Calculated properties

YAlN₂ (space group P3m1, #156); MVS; hole mass (harmonic mean over directions) 1.799 m_e
SrCd (space group Pm3̄m, #221); LDA (remark: without LO-TO splitting); top optical phonon 112 cm⁻¹
In₂O₃ (space group C2/m, #12), uniaxially strained by +3% along [100], zero transverse strain; optB86b-vdW; calculated smallest direct gap 0.697 eV [measured: unstrained In2O3 (cubic, Ia-3): band gap 2.8 eV]
BaSrMo₂O₈ (space group Pm, #6), biaxial ε_∥ = +0.8%, (100) plane; HSE06 (remark: without LO-TO splitting); top optical phonon 955 cm⁻¹ [measured: unstrained BaSrMo2O8 (alloy, I41/a): highest zone-centre phonon 892 cm⁻¹ (FT-Raman)]
CaLaPdZn₂ (space group C2, #5); PBEsol; density 6.370 g/cm³; mean distance to the nearest neighbour 2.753 Å; mean distance from Ca to its 15 nearest neighbours 3.363 Å; mean distance from La to its 15 nearest neighbours 3.365 Å
Na2HfO3 (space group C2/c); DD-RSH-CAM; calculated smallest direct gap 7.328 eV
Sr₃SeO₆ (space group R3̄, #148); PBEsol; density 5.314 g/cm³; mean distance to the nearest neighbour 2.014 Å; lattice constant a 5.873 Å; lattice constant c 13.74 Å; mean distance from the Sr site to its first shell of neighbours 2.670 Å
MgScSe2 (space group R-3m); PET-OMat-S (machine-learned potential) (remark: without LO-TO splitting); top optical phonon 277 cm⁻¹
CoCuCrS₄ (space group P222, #16); HSE06 (remark: doubtful); largest spin moment on one atom 2.271 μB
ordered Mg₀.₄Cd₀.₆Te (space group R3m, #160), biaxial ε_∥ = -3%, (101̄0) plane; AM05; calculated smallest direct gap 1.063 eV [measured: Mg0.4Cd0.6Te (alloy, F-43m): band gap 2.35 eV (film, 5 K)]
ScNbCr₄ (space group F4̄3m, #216); r2SCAN (remark: without LO-TO splitting); top optical phonon 368 cm⁻¹
As₂Se₃ (space group C2/m, #12); PET-OMat-S+D3(BJ) (machine-learned potential) (remark: without LO-TO splitting); top optical phonon 246 cm⁻¹
9R-BaRuO3 (space group R-3m); r2SCAN (remark: doubtful: the average over energy may be far from the value at the Fermi level itself, and can even change the other way); density of states within about 0.4 eV of the Fermi level 0.589 states/eV per atom
SnPb₄Se₂Te₃ (space group R3m, #160); PBEsol (remark: without LO-TO splitting); top optical phonon 138 cm⁻¹
ZrSeH₂ (space group R3m, #160), in the ZrSH₂ lattice; AM05 (remark: doubtful: the gap is so narrow that the bands may be crossed or inverted); calculated band gap 0.07 eV
CaPtBr6 (space group R-3); PET-OMat-S (machine-learned potential) (remark: without LO-TO splitting); top optical phonon 209 cm⁻¹